First-principles data

When CN2Ta6 (space group #162) is calculated with BLYP, the density of states within about 0.2 eV of the Fermi level is 0.342 states/eV per atom.
When BrS (space group #41) (pressure: 4 GPa) is calculated with LDA (remark: doubtful: it relaxed to a cell whose proportions differ from the given one's by over 8%), the volume is 21.1 Å³ per atom. When BrS (Aea2) at ambient pressure is measured, the volume is 30.02 Å³/atom (diffraction).
We ran PET-OMAD-S (machine-learned potential) on HgPb3STe3 (space group #6) and found that its highest zone-centre vibration of the computed cell is 208.7 cm⁻¹.
When As2CdRb2Zn (space group #187) is calculated with PBEsol0, the calculated smallest direct gap is 1.088 eV.
When Cs2AsCl5 (space group I4mm) is calculated with PET-MAD-S 1.6 (machine-learned potential), the formation energy is -1.61 eV per atom.
When Y2InTaO7 (space group Ama2) is calculated with r2SCAN, the lowest optical phonon at the zone centre (negative if imaginary) is 58.35 cm⁻¹, the mean electronic relative permittivity is 4.376 and the long-wavelength refractive index (mean over directions) is 2.092.
When As2Au2Sr (space group #139) (cell parameters taken from SrPd2As2) is calculated with OFR2, the density of states within about 0.2 eV of the Fermi level is 0.371 states/eV per atom.
When SrRu2SiP (space group I4mm) is calculated with revTPSS, the volume is 17.5 Å³ per atom.